Q: What does DFT-PBEsol give for CdHgTe2 [R3m]?
A: The volume is 34.2 Å³/atom.

Task: estimate the MACE-MPA-0 (machine-learned potential) result for hcp Ru [P63/mmc] (+3.38% shear strain between [0001] and [1-100]).
Answer: lowest optical phonon at the zone centre (negative if imaginary) 170.2 cm⁻¹

Q: What does MACE-MPA-0 (machine-learned potential) give for NaLaSn2O6 [Imm2] (at a pressure of 12 GPa)?
A: The enthalpy relative to the P4/mmm structure is -60.06 meV/atom.

Q: What does DFT-PBEsol give for WTiO4 [Pnc2]?
A: The energy of formation is -2.46 eV/atom.

Q: What does PBE+D4 give for In3AlGa2P6 [P31m]?
A: The calculated band gap is 1.01 eV.

Task: estimate the DFT-PBE result for Hf3CoNi2P3 [Amm2].
Answer: density of states at the Fermi level 0.571 states/eV per atom

Task: estimate the PBE+D3(BJ) result for CdCl2-type nickel chloride.
Answer: lattice constant a 3.449 Å, lattice constant c 17.08 Å, density 3.670 g/cm³, mean distance to the nearest neighbour 2.383 Å, shortest distance from Ni to its first shell of neighbours 2.383 Å and longest distance from Ni to its first shell of neighbours 2.383 Å
In the lab, it shows a = 3.465, c = 17.304 Å (single crystal, single-crystal X-ray diffraction) and a density of 3.51 g/cm³ (hexagonal).

Task: estimate the DFT-r2SCAN result for Zr2SnO3 [P-6m2].
Answer: calculated band gap 0.00 eV

Task: estimate the HSE06@PBE result for MgSn5O6 [P4mm] (under biaxial strain of +3% in the (001) plane, other dimensions fixed).
Answer: calculated band gap 1.69 eV

Task: estimate the PET-OMAD-S (machine-learned potential) result for LaSc2S4I [P4/mmm].
Answer: energy of formation -1.73 eV/atom

Task: estimate the DFT (LDA) result for GeSiN2O [P1] (ordered, space group P1, 62% unlike pairs).
Answer: energy relative to the Cm order -2.636 meV/atom

Task: estimate the DFT-PBEsol result for VSe [Cmcm] (at 4 GPa).
Answer: net moment 0.00 μB/atom